As measured, Ca3ZrSi2O9 (P21/c) has a volume of 13.05 Å³/atom (diffraction). Within r2SCAN0, baghdadite (Ca3ZrSi2O9) is found to have an average volume per atom of 13 Å3/atom.
Nb2CAs MAX phase was studied in BEEF-vdW, where its ΔHf equals -0.6 eV per atom.
Within revPBE+D3, perovskite KCoF3 (Pm-3m) is found to have a ΔHf of -2.2 eV per atom.
In experiments on ZrCl3 (C2/m), the volume is 40.84 Å³/atom (diffraction). hexagonal ZrCl3 (P63/mcm) was studied in HSE06+D3, where its average volume per atom equals 26 Å3/atom.
Experiment gives Sm2O3 (C2/m) a volume of 14.97 Å³/atom (diffraction). monoclinic Sm2O3 was studied in r2SCANh, where its average volume per atom equals 15 Å3/atom.
γ-Ge3N4 (Fd-3m) was studied in RPBE, where its elastic stiffness constant C33 equals 328 GPa, its elastic stiffness constant C44 equals 205 GPa and its elastic stiffness constant C66 equals 205 GPa.
Measurements on CuGeO3 (Pmma) find an electronic permittivity of 3 (along y). orthorhombic CuGeO3 was studied in LDA, where its electronic dielectric constant equals 7.70.
orthorhombic La4Ni3O10 (Cmce) was studied in rVV10, where its ΔHf equals -2.6 eV per atom.
In the lab, BaSnO3 (Pm-3m) shows an electronic permittivity of 4.3 (cubic perovskite, single crystal, 300 K, spectroscopic ellipsometry). cubic BaSnO3 (Pm-3m) was studied in PBE, where its electronic dielectric constant equals 5.21.
monoclinic KLuW2O8 (C2/c) was studied in rev-vdW-DF2 (remark: without LO-TO splitting), where its highest-frequency Γ mode without LO–TO splitting equals 913 cm⁻¹.
Within PBE+D3, rutile MnF2 (remark: D3 may have made this false; the highest polar mode's) is found to have a TO phonon frequency at Γ of 342 cm⁻¹.
Within SCAN, calciotantite (CaTa4O11) is found to have a ΔHf of -3.2 eV per atom.
A15 Nb3Ir was studied in AM05, where its ΔHf equals -0.4 eV per atom.
In the lab, MgTi2O5 (Cmcm) shows a band gap of 3.6 eV (298 K). Within r2SCANh, karrooite (MgTi2O5) (Cmcm) (at the r2SCAN geometry) is found to have a theoretical electronic band gap of 4.2 eV.
When Ti (P63/mmc) is measured, the Debye temperature is 426 K (hcp, 0 K, calorimetric). α-Ti was studied in PBE0, where its Debye temperature equals 547 K.
Within revPBE, Tl2SeO4 (Pnma) (remark: it relaxed far from the starting structure; from a calculation that gave no moduli) is found to have an elastic stiffness constant C11 of 8.9 GPa, an elastic stiffness constant C12 of 2.2 GPa, an elastic stiffness constant C13 of 0.3 GPa, an elastic stiffness constant C33 of 0.2 GPa, an elastic stiffness constant C44 of 0.0 GPa and an elastic stiffness constant C66 of -1.9 GPa.